Computed values

compound	space group	system	lab value	theory	calculated lowest direct bandgap [eV]
t-ZrO2	-	-	ZrO2 (tetragonal, P42/nmc): smallest direct gap 5.87 eV (film, nanostructure, 5 nm layers in Al2O3 nanolaminate, Al2O3 absorption subtracted, optical transmission and reflection)	PBE0@PBE	6.901
Rb2O6IBr	R3m, rhombohedral	biaxial ε_∥ = +0.5%, (10-10) plane	-	HSE06@PBE	4.649
Pb2TiSnO6	Pmm2, orthorhombic	-	-	HSE06 hybrid DFT	3.414
In7AlN8	Pm, monoclinic	-	-	HSE06 hybrid DFT	1.023
rhombohedral BaTiO3	-	biaxial ε_∥ = -0.8%, (0001) plane	unstrained BaTiO3 (P4mm): smallest direct gap 3.05 eV (298 K, optical absorption)	GW (G0W0@PBE)	4.559
CsReSe4	I4_1/amd, tetragonal	-	-	DFT (PBE)	0.660
W3MoSe8	P-6m2	at 4 GPa	-	TASK	1.547
ScGaN2	R-3m, rhombohedral	-	-	optB88-vdW	2.708
t-HfO2	-	-	HfO2 (monoclinic, P21/c): smallest direct gap 5.61 eV (powder, 300 K, diffuse reflectance)	GW (G0W0@PBE)	6.212
SnCSi2O8	P3m1	-	-	PBE0@PBE	5.473
K4ZnBiAs	R3m, rhombohedral	-	-	r2SCAN meta-GGA	0.876
MgGeAs2	I-42d	on the lattice of MgSiAs2	-	WC	0.793